DFT results

[PET-MAD-S 1.6 (machine-learned potential)] Lu2Ge2O5 in P-3m1, no. 164, at a pressure of 4.5 GPa: volume = 13.2 Å³/atom
[DFT (PBE)] Pd in Fm-3m, no. 225: volume = 15.5 Å³/atom; vs experimental value: volume 14.75 Å³/atom (diffraction)
[MACE-MPA-0 (machine-learned potential)] InGaPAs in C2, no. 5, ordered C2 structure: volume = 25.1 Å³/atom
[optB88-vdW] Al2AsSb in R3m, no. 160: volume = 26.9 Å³/atom
[PET-OMat-S (machine-learned potential)] IrCoGeSi in P21, no. 4, +1.5% uniaxial strain parallel to [100]: volume = 13.4 Å³/atom
[vdW-DF-cx] Cd2I3Cl in R-3m, no. 166, (0001) plane strained biaxially by +0.8%: volume = 33.8 Å³/atom
[DFT (PBE)] Sr2ZrSnO6 in Pmna, no. 53: volume = 13.9 Å³/atom
[DFT (PBEsol)] ZrTiSiGe in Pm, no. 6, +1.6% uniaxial strain parallel to [010]: volume = 16.6 Å³/atom